Simulation summary

| Formula | Symmetry | Case | Method | V/N [A^3/atom] | measured |
|---|---|---|---|---|---|
| OsBi<sub>6</sub>O<sub>12</sub> (osmium bismuth oxide) | R-3 | - | PBEsol | 14.8 | - |
| Heusler HfCo<sub>2</sub>Ga | - | - | PBEsol | 13.1 | - |
| Y-Co-Zn compound Y<sub>3</sub>Co<sub>2</sub>Zn | P4/mmm | - | PBEsol | 19.2 | - |
| Sm-Mn-Sn compound SmMn<sub>2</sub>Sn<sub>2</sub> | I4/mmm | - | PET-OMat-S (machine-learned potential) | 22.1 | - |
| delta-Ni<sub>2</sub>Si | - | - | HSE06 | 10.7 | volume = 10.92 Å³/atom (diffraction) |
| Ba-Mg-Cu-Bi compound Ba<sub>3</sub>Mg<sub>2</sub>Cu<sub>2</sub>Bi<sub>4</sub> | P-3m1 | +1% isotropic strain within the (0001) plane | r2SCAN | 32.7 | - |
| Zn<sub>2</sub>Cd<sub>2</sub>S<sub>2</sub>SeTe | Amm2 | - | r2SCAN | 25.4 | - |
| Ca-Pb compound CaPb<sub>2</sub> | R-3m | - | PET-MAD-S 1.6 (machine-learned potential) | 34.3 | - |
| Cu2CdSiS2Se2 | C2 | - | r2SCAN+D4+SOC | 20.4 | - |
| Hf<sub>2</sub>ZrSnS<sub>8</sub> (hafnium zirconium tin sulfide) | P1 | P1 ordered phase | SevenNet-l3i5+D3(BJ) (machine-learned potential) | 21.9 | - |
| V-Rh-Pt compound V<sub>3</sub>RhPt<sub>4</sub> | Amm2 | at 8 GPa | PET-OMat-S (machine-learned potential) | 13.9 | - |
| Ga<sub>2</sub>Se<sub>2</sub>Te | I4<sub>1</sub>md | +0.75% isotropic strain within the (001) plane | HSE06 | 29.7 | unstrained Ga2Se2Te (I41md): volume = 28.26 Å³/atom (diffraction) |